DFT results

Task: estimate the PBEsol result for In2Al3As2Sb3 (space group R3m) (-3% biaxial strain in the (0001) plane) (remark: without LO-TO splitting).
Answer: highest Γ-point phonon frequency 364 cm⁻¹

Q: What does r2SCAN+rVV10 give for monoclinic HgCN$_{2}$ (space group #14) ((010)-plane biaxial strain: -3%)?
A: The volume is 14.5 Å³/atom.
In the lab, unstrained HgCN2 (P21/c) shows a volume of 15.25 Å³/atom (diffraction).

Task: estimate the SevenNet-0 (machine-learned potential) result for tetragonal NbNi$_{2}$Mg (space group #123).
Answer: volume 14.9 Å³/atom

Q: What does vdW-DF-cx give for Sr2Ag6AlGa3 (space group P-6m2) (remark: doubtful)?
A: The DOS within ~0.4 eV of E$_{F}$ is 0.427 states/eV per atom.

Task: estimate the PBEsol result for cubic AlNbO$_{4}$ (space group #216).
Answer: volume 23.6 Å³/atom

Q: What does PBEsol give for cubic ZrRu$_{3}$B (space group #221)?
A: The E$_{form}$ is -0.45 eV atom⁻¹.

Task: estimate the HSE06 result for cubic TiZr$_{3}$ (space group #221).
Answer: DOS within ~0.2 eV of E$_{F}$ 1.194 states/eV per atom and average electron speed at the Fermi level 4.605 10⁵ m/s

Task: estimate the r2SCAN result for cubic Ni$_{3}$PdZn$_{8}$ (space group #221).
Answer: calculated energy band gap 0.00 eV

Task: estimate the r2SCAN+rVV10 result for tetragonal Fe$_{4}$Ga$_{3}$ (space group #139) (lattice fixed to that of Fe$_{4}$Al$_{3}$).
Answer: net magnetization 1.39 μB/atom

Task: estimate the PBEsol result for K3AuSe2 (space group R-3c).
Answer: volume 34.1 Å³/atom
Experimentally, it has a volume of 34.49 Å³/atom (diffraction).

Q: What does PBEsol give for rhombohedral Ti$_{3}$Mo$_{2}$ (space group #166) ((0001)-plane biaxial strain: -1%)?
A: The frequency of the lowest Γ-point optical mode (negative values denote imaginary frequencies) is 151.4 cm⁻¹.

Q: What does AM05 give for cubic LuZn (space group #221) (lattice fixed to that of ScZn)?
A: The DOS within ~0.2 eV of E$_{F}$ is 0.928 states/eV per atom and the average electron speed at the Fermi level is 3.452 10⁵ m/s.